Calculated properties

HfWAs4 (hafnium tungsten arsenide) in Cm by HSE06 hybrid DFT → theoretical band gap 0.00 eV
rubidium dichromate in C2/c by HSE06 hybrid DFT → theoretical band gap 4.30 eV
HfMoTe (hafnium molybdenum telluride) in P4/nmm by r²SCAN+rVV10 → theoretical band gap 0.00 eV
NaAuSe (sodium gold selenide) in Pnma by DD-r²SCANH with spin-orbit coupling → theoretical band gap 2.78 eV
GaSn2Br5 in P-1 by r²SCAN+rVV10 → theoretical band gap 2.70 eV
In2Se5 in I4/m by HSE06 hybrid DFT → theoretical band gap 2.01 eV
Ca2CrN3 (calcium chromium nitride) in P-1 by G0W0 with spin-orbit coupling → theoretical band gap 1.74 eV
Sr-Cu-Zn compound SrCu2Zn in R-3m by GGA-PBEsol → theoretical band gap 0.00 eV
cubic double perovskite Sr2GaSbO6 by HSE06 hybrid DFT → theoretical band gap 3.03 eV; vs experiment: Sr2GaSbO6 (B-site ordered tetragonal double perovskite, I4/m): band gap 3.83 eV (powder, 300 K, diffuse reflectance)
RbIn(CO3)2 in R-3 by HSE06 hybrid DFT → theoretical band gap 5.30 eV
K2Na(BF4)F2 in I-4m2 by r2SCAN meta-GGA → theoretical band gap 6.51 eV
ZrBrCl in R3m by HSE06 hybrid DFT → theoretical band gap 1.28 eV
LuPd2Au in I-4m2 by r2SCAN meta-GGA → theoretical band gap 0.00 eV
BiI2Cl in Imm2 by r2SCAN meta-GGA → theoretical band gap 1.92 eV
Ca2H2Te3 in R-3m by r²SCAN+rVV10 → theoretical band gap 2.10 eV
ordered TlI0.5Br0.5 in Fm-3m by r²SCAN+rVV10 → theoretical band gap 1.95 eV
RbLi3TiSe4 (rubidium lithium titanium selenide) in P-43m by HSE06 hybrid DFT → theoretical band gap 3.36 eV
CaMoTeO6 in P-421m by r²SCAN+rVV10 → theoretical band gap 3.50 eV
CsCd4As2I3 in P42/mmc by HSE06 hybrid DFT → theoretical band gap 1.74 eV
CaC2-type barium peroxide by an optimally tuned hybrid with spin-orbit coupling → theoretical band gap 5.13 eV
KLiBeF4 (potassium lithium beryllium fluoride) in P63 by r²SCAN+rVV10 → theoretical band gap 7.71 eV
Na-Al-Bi compound Na3AlBi2 in Ibam by HSE06 with spin-orbit coupling → theoretical band gap 0.16 eV
Y2CBr2 in R-3m, start: r²SCAN by GW (G0W0 from r²SCAN) → theoretical band gap 1.82 eV
Sr2WO5 in Pna21 by HSE06 hybrid DFT → theoretical band gap 4.49 eV; vs experiment: band gap 4.0 eV (powder, UV-vis diffuse reflectance)
KLaSe2 in R-3m by DD-r²SCANH with spin-orbit coupling → theoretical band gap 3.54 eV
TiGe2O6 in P42/mnm by HSE06 hybrid DFT → theoretical band gap 3.27 eV
hafnium silicate in I41/amd by HSE06 hybrid DFT → theoretical band gap 7.27 eV; vs experiment: HfSiO4 (amorphous): band gap 6.0 eV
H20Si17O7F14 in P1 by HSE06 hybrid DFT → theoretical band gap 4.52 eV
Cs8Hf4SbF21 in P3m1 by r2SCAN meta-GGA → theoretical band gap 2.07 eV
InAlO3 (indium aluminum oxide) in R-3 by r2SCAN meta-GGA → theoretical band gap 3.34 eV
AlICl6 in C2 by HSE06 hybrid DFT → theoretical band gap 3.44 eV
Hf2N2Se in P63/mmc by HSE06 hybrid DFT → theoretical band gap 1.46 eV